Co3 Fe4 Ni1 (No. 123)
functional: MACE-MPA-0 (machine-learned potential)
elastic stiffness constant C44: 139.8 GPa

C1 N5 Ta2 Zr4 (No. 156)
functional: PET-OMat-S (machine-learned potential)
elastic stiffness constant C44: 91.24 GPa
Poisson's ratio (Voigt–Reuss–Hill average): 0.295
longitudinal acoustic velocity (polycrystalline average): 6.545 km s⁻¹
polycrystalline transverse sound velocity: 3.528 km s⁻¹
θD from elastic constants: 508.8 K

Zr3GeO8 (R-3m)
functional: rigid-ion Morse (force field)
elastic stiffness constant C44: 233.9 GPa
Poisson's ratio (Voigt–Reuss–Hill average): 0.307
longitudinal acoustic velocity (polycrystalline average): 8.651 km s⁻¹
polycrystalline transverse sound velocity: 4.564 km s⁻¹
θD from elastic constants: 692.8 K

As2 Ni1 O6 (No. 162)
functional: r2SCAN+rVV10
elastic stiffness constant C44: 77.65 GPa
maximum atom-resolved spin moment: 1.728 μB
Poisson's ratio (Voigt–Reuss–Hill average): 0.269
longitudinal acoustic velocity (polycrystalline average): 7.420 km s⁻¹
polycrystalline transverse sound velocity: 4.172 km s⁻¹
θD from elastic constants: 650.0 K
experiment: ordered moment = 2.11 μB (for Ni, neutron powder diffraction)

Al2 N1 P1 (No. 160)
functional: PET-MAD-S 1.6 (machine-learned potential)
elastic stiffness constant C44: 60.92 GPa
Poisson's ratio (Voigt–Reuss–Hill average): 0.265
Vickers hardness HV from an empirical formula: 10.22 GPa
longitudinal acoustic velocity (polycrystalline average): 8.762 km s⁻¹
polycrystalline transverse sound velocity: 4.954 km s⁻¹
θD from elastic constants: 666.8 K

Al1 Ga2 Sb3 (No. 156)
functional: PET-MAD-S 1.6 (machine-learned potential)
elastic stiffness constant C44: 24.00 GPa

Cd4 O4 P1 Y1 (No. 123)
functional: SevenNet-l3i5 (machine-learned potential)
elastic stiffness constant C44: 20.34 GPa
Poisson's ratio (Voigt–Reuss–Hill average): 0.356
longitudinal acoustic velocity (polycrystalline average): 4.640 km s⁻¹
polycrystalline transverse sound velocity: 2.193 km s⁻¹
θD from elastic constants: 286.1 K

Ge1 Mg2 O6 Si1 (No. 146)
functional: SevenNet-0 (machine-learned potential)
elastic stiffness constant C44: 75.48 GPa
Poisson's ratio (Voigt–Reuss–Hill average): 0.274
longitudinal acoustic velocity (polycrystalline average): 8.416 km s⁻¹
polycrystalline transverse sound velocity: 4.695 km s⁻¹
θD from elastic constants: 732.6 K

thallium lead iodide (No. 221)
functional: DFT-PBE
elastic stiffness constant C44: 1.90 GPa
Poisson's ratio (Voigt–Reuss–Hill average): 0.344

FeNi4S8 (R-3m)
functional: PET-OMat-S (machine-learned potential)
elastic stiffness constant C44: 18.07 GPa
Poisson's ratio (Voigt–Reuss–Hill average): 0.304
longitudinal acoustic velocity (polycrystalline average): 4.714 km s⁻¹
polycrystalline transverse sound velocity: 2.502 km s⁻¹
θD from elastic constants: 328.4 K

Br1 Sb1 Sn2 (No. 187), lattice fixed to that of Sn2SbCl
functional: DFT-PBEsol
remark: doubtful: differences from other cells or methods may come from unequal k-meshes, smearings or other settings
elastic stiffness constant C44: 34.06 GPa

Ag3 Ga2 Zn3 (No. 187)
functional: MACE-MPA-0 (machine-learned potential)
elastic stiffness constant C44: 20.50 GPa